At the G₀W₀@r2SCAN, with spin-orbit coupling where it matters, averaged at 300 K, over all directions level, chalcopyrite-type zinc silicon phosphide shows a ⟨m_e*⟩ (G₀W₀) of 0.361 mₑ. According to a fit to the RPA's screening (on r2SCAN's bands), B3 beryllium sulfide has an inverse screening length of 1.33 Å⁻¹. Measurements on InGeTe3 (R-3) find a thermal conductivity of 0.75 W/(m K) (polycrystal, 95% dense, 295 K, laser flash). At the r2SCAN+rVV10 level, InGeTe3 in R-3 (temperature: 300) shows a max. principal κ_L (300 K, BTE, r2SCAN) of 2.28 W m-1 K-1, an average lattice thermal conductivity κ_L at 300 K without isotope scattering (Boltzmann transport equation, r2SCAN) of 1.76 W m-1 K-1, a four-phonon (4ph) share of scattering among the phonons responsible for heat transport at 300 K from the Peierls–Boltzmann equation in r2SCAN of 6.5 %, a Λ_50 at 300 K (phonon BTE, r2SCAN) of 36.9 nm, a lattice contribution to the thermal conductivity along a at 300 K (Boltzmann transport, r2SCAN functional) of 2.28 W m-1 K-1 and a r2SCAN lattice thermal conductivity κ_L in the b direction at 300 K from the phonon Boltzmann equation of 2.28 W m-1 K-1. At the r2SCAN+rVV10 level, ZnAg₂Mg in Fm3̄m shows a G of 30 GPa and an elastic modulus (E) of 81 GPa. At the DFT-r2SCAN level, FeMnMg in Amm2 shows a G of 52 GPa and an elastic modulus (E) of 123 GPa. According to r2SCAN+rVV10, a (031)-oriented surface of γ-sulfur trioxide trimer has a surface energy per unit area of 0.14 J/m². At the r2SCAN+rVV10 level, SrLiSb₂ in P4/nmm shows a ΔH_f of -0.77 eV/atom. According to the Boltzmann equation for a metal (on r2SCAN's electron-phonon coupling, with PBEsol's spin-orbit correction), Mo₄W₂Ta₃ in P3̄m1 has an electron λ_mfp (300 K, r2SCAN, any SOC correction applied) of 18.9 nm, a phonon-limited electrical resistivity at 300 K of 5.73 μΩ cm, a r2SCAN resistivity of a square wire of width 8 nm at 300 K, including any spin-orbit correction of 15.4 μΩ cm, a Drude momentum relaxation time of electrons at 300 K in r2SCAN, with any spin-orbit coupling correction included of 22.1 fs, a ratio of worst-direction to best-direction resistivity in r2SCAN, after any SOC correction of 1.37 and a ρ_ph(300 K) along the best-conducting direction (r2SCAN, SOC-corrected where applicable) of 5.21 μΩ cm. At the r2SCAN+rVV10 level, Sc3P in Pnma shows a G of 52 GPa and an elastic modulus (E) of 129 GPa. According to DFT-r2SCAN, A15 AuTi₃ has a √⟨v_F²⟩ of 2.19 10⁵ m/s, an ω_p (E ∥ a) of 2.56 eV, an unscreened plasma frequency along b of 2.56 eV and a c-axis plasma frequency of 2.56 eV. At the DFT-r2SCAN level, the (010) surface of TbTaO4 in P2/c (remark: 4f levels left out) shows an IP of 7.82 eV. According to DFT-r2SCAN, Sn₇Ni₃ in Im3̄m has a r2SCAN superconducting gap anisotropy on the Fermi surface of 23 %, a ξ_0 (clean limit, r2SCAN) of 91 nm, a λ_L (clean limit, r2SCAN) of 66 nm, an electron–phonon coupling constant times mean square phonon energy in r2SCAN of 93 meV² and a logarithmically averaged phonon energy ħω_log of 8.0 meV.